Simulation summary

crystal & symmetry & theory & result & experiment \\
\hline
stibnite Sb2S3 & Pnma, #62 & r2SCAN+D4 & a-axis lattice constant 11.543 Å; b-axis length 3.840 Å; c-axis length 11.248 Å & a = 11.282, b = 3.83, c = 11.225 Å (diffraction, on the paper's own axes) \\
FeB-type TiSi & - & optB86b-vdW & a-axis lattice constant 6.508 Å; b-axis length 3.636 Å; c-axis length 4.989 Å & a = 6.55, b = 3.64, c = 4.99 Å (published cell of synthetic TiSi, on the paper's own axes) \\
C15 GdFe2 & Fd-3m & BLYP & a-axis lattice constant 7.410 Å & a = 7.43 Å (MgCu2 type, powder, X-ray diffraction) \\
hexagonal WC & P-6m2, #187 & optB88-vdW & a-axis lattice constant 2.925 Å; c-axis length 2.851 Å & a = 2.9, c = 2.83 Å (hexagonal) \\